Computed values

MACE-MPA-0 (machine-learned potential) predicts that cubic La4As3N (space group Pm-3m, no. 221) (remark: doubtful: the cell and its end members may not have kept one structure) has an excess enthalpy over a mechanical mixture of Fm-3m LaN and Fm-3m LaAs of 241.6 meV/atom.

DFT-PBEsol gives tetragonal zirconium germanate (ZrGeO4) (space group I41/a, no. 88) a lattice parameter a of 4.868 angstrom, a c of 10.54 angstrom, a density of 6.059 g/cc, a ⟨dNN⟩ of 1.840 angstrom and a minimum nearest-neighbour distance of 1.781 angstrom. Measurements on it find a = 4.87, c = 10.57 Å (scheelite type).

WC gives the (100) surface of Ba2CdAs2 (space group Cmc21) (9.1 Å film) an ionisation energy of 3.43 eV.

DFT (LDA) gives orthorhombic AuSn4 (space group Ccce, no. 68) a density of states within about 0.2 eV of the Fermi energy of 0.412 states/eV per atom.

DFT-PBEsol predicts that a Si dopant on a Ge site in tetragonal MgY2Ge2 (space group P4/mbm, no. 127) (12.5% Si-doped) has a density of states within about 0.4 eV of the Fermi energy of 0.333 states/eV per atom.

RPBE gives the (100) surface of Al3As2Bi (space group I-4m2) (8.3 Å film) an E_vac − E_CBM of 3.87 eV.

DFT (r2SCAN) predicts that monoclinic ordered Zr0.5Ti0.5O2(001) surface (space group P21, no. 4) (15.4 Å slab) has an E_vac − E_CBM of 1.37 eV.

PET-OMAD-S (machine-learned potential) gives trigonal GaAl3N3P (space group P3m1, no. 156) a formation energy of -0.84 eV atom⁻¹.

PET-OMat-S (machine-learned potential) predicts that trigonal FeCoNi(11-20) surface (space group P3m1, no. 156) (6.3 Å slab) has a specific surface energy of 2.37 J/m2.

DFT (r2SCAN) predicts that a neutral Se monovacancy (site 2 of 5) in orthorhombic ordered Mg0.2Cd0.2Zn0.6Se (space group Imm2, no. 44) (30-atom host supercell, chemical potentials taken from the elemental phases) has a formation energy E_f of 3.94 eV.

PET-MAD-S 1.6 (machine-learned potential) predicts that orthorhombic Zr2TiWSi8 (space group C222, no. 21) has an incompressibility of 140 GPa.

DFT (LDA) gives a Bi dopant on a Te site (site 2 of 5) in triclinic ordered Sb2Te2.5Se0.5 (space group P1, no. 1) (1 out of 20) a calculated E_gap (HOMO-LUMO) of 0.000 eV.

DFT-PBEsol gives tetragonal Co2ZrSi2 (space group I4/mmm, no. 139) a density of states within about 0.4 eV of the Fermi energy of 0.570 states/eV per atom.

WC+SOC gives α-MoSi2 (space group I4/mmm) a density of states within about 0.2 eV of the Fermi energy of 0.087 states/eV per atom.

DFT (r2SCAN) predicts that a Zr dopant on a Sc site in tetragonal MgScSe2I (space group I-4m2, no. 119) (1 out of 5) has a net spin magnetic moment per cell of 0.997 μB and a maximum spin magnetic moment on a single atom of 0.590 μB.

DFT (LDA) gives a B dopant on an Al site in orthorhombic Al2Cu (space group Immm, no. 71) (1 out of 18) (remark: doubtful: it includes the strain energy of another functional's geometry) a ΔE_sub of 1.21 eV.

DFT (r2SCAN) gives the neutral Se self-interstitial in monoclinic CuCrHfSe4 (space group P2/m, no. 10) (28-atom supercell) a net spin magnetic moment per cell of 12 μB and a maximum spin magnetic moment on a single atom of 3.060 μB.

DFT (LDA) gives a (111) film of CoSi2 (about 12 Å thick, with Cu for the outermost Si) a WF of 4.80 eV.

PW91 gives cubic Co3Cu(111) surface (space group Pm-3m, no. 221) (4.1 Å slab) (remark: doubtful: it includes the strain energy of another functional's geometry) a specific surface energy of 1.78 J/m2.

DFT-PBEsol gives a slab cut parallel to the (100) plane of Pt2Ni3 (~8 Å slab cut parallel to {211} of the cubic parent structure, with Pd occupying the outermost Pt sites) a density of states within about 0.2 eV of the Fermi energy of 1.668 states/eV per atom, a degree of spin polarisation around EF of -75.62 % and a maximum spin magnetic moment on a single atom of 0.891 μB.

DFT (r2SCAN) predicts that the (11-20) surface of MgCd2Te3 (space group P3m1) (9.3 Å film) (remark: doubtful: it includes the strain energy of another functional's geometry) has a specific surface energy of 0.30 J/m2.

MACE-MPA-0 (machine-learned potential) predicts that monoclinic ordered Ta0.5Nb0.5As1.5P0.5 (space group Cm, no. 8) has a cell volume per atom of 17.7 Å3/atom.

DFT-PBE predicts that monoclinic ordered Sn0.2Ge0.8 (space group C2/m, no. 12) (remark: doubtful) has a density of states within about 0.2 eV of the Fermi energy of 0.051 states/eV per atom.

DFT (r2SCAN) predicts that a Cd dopant on an Au site in cubic Au2Bi (space group Fd-3m, no. 227) (6.25% Cd-doped) has a lattice parameter a of 8.051 angstrom, an average distance from the dopant site to its 6 nearest neighbors of 2.827 angstrom and a relative change in mean atomic volume of 0.804 %.

DFT-PBEsol gives cubic Rb2LiInCl6 (space group Fm-3m, no. 225) a lattice parameter a of 10.09 angstrom, a density of 3.270 g/cc, a ⟨dNN⟩ of 2.724 angstrom and a mean interatomic distance between rubidium and its 12 nearest neighbouring atoms of 3.567 angstrom.

DFT-PBE gives a slab cut parallel to the (110) plane of vanadium monoboride (VB) (thickness of about 8 Å, with substitution of the outermost V by Ta) a calculated band gap of 0.00 eV.

RPBE gives MgZn3O4 (space group Cm) a calculated band gap of 1.67 eV. Experimentally, Mg0.25Zn0.75O (alloy, wurtzite, P63mc) has a band gap of 3.8 eV (film, 300 K, optical absorption).

vdW-DF-cx predicts that a neutral Zn monovacancy (site 1 of 2) in hexagonal CdZn2Se3 (space group P63mc, no. 186) (48-atom host supercell, chemical potentials taken from the elemental phases) (remark: doubtful: it includes the strain energy of another functional's geometry) has a formation energy E_f of 2.88 eV.

DFT-PBEsol predicts that rhombohedral ordered Ta0.5Nb0.5C (space group R-3m, no. 166) has a density of states within about 0.2 eV of the Fermi energy of 0.337 states/eV per atom and a Fermi-surface average of vF of 7.686 10⁵ m/s.

DFT-PBE gives orthorhombic RhCo(010) surface (space group Amm2, no. 38) (7.4 Å slab) a net magnetic moment μ of 1.23 Bohr magnetons per atom.

SevenNet-l3i5 (machine-learned potential) predicts that the (010) surface of In2Ga2AlAs5 (space group Cm) (8.2 Å film) has a specific surface energy of 0.50 J/m2.

SCAN predicts that monoclinic ordered GaAs0.5Sb0.5 (space group Cm, no. 8) has a density of states within about 0.4 eV of the Fermi energy of 0.038 states/eV per atom.